Measurements on YAlO3 (perovskite, Pnma) find a formation enthalpy of -1813.4 kJ/mol, or -3.7589 eV/atom (298 K). Within PBEsol, YAlO₃ (Pmc2₁) is found to have a ΔH_f of -3.35 eV atom⁻¹.

Measurements on Al2TiO5 (Cmcm) find a formation enthalpy of -2625.5 kJ/mol (298 K). Within LAK, β-Al2TiO5 (Cmcm) (remark: doubtful: it includes the strain energy of another functional's geometry) is found to have a ΔH_f of -3.34 eV atom⁻¹.

La4Y2O9 (P-3m1) was studied in r2SCAN+D3(BJ)-ATM, where its ΔH_f equals -3.74 eV atom⁻¹.

RbLiZnO2 (I-4m2) was studied in LDA, where its ΔH_f equals -1.76 eV atom⁻¹.

Ti₃Pt₂Al (P4/mmm) was studied in r2SCAN, where its ΔH_f equals -0.79 eV atom⁻¹.

CaCu2Te2 (P-3m1) was studied in r2SCAN, where its ΔH_f equals -0.74 eV atom⁻¹.

Within HSE06, NbRuCuAl (F4̄3m) is found to have a ΔH_f of -0.40 eV atom⁻¹.

In experiments on HfPd (Cmcm), the formation enthalpy is -134.8 kJ/mol (high-temperature mixing calorimetry at 1400 K). Within PBEsol, HfPd (P4/nmm) is found to have a ΔH_f of -0.63 eV atom⁻¹.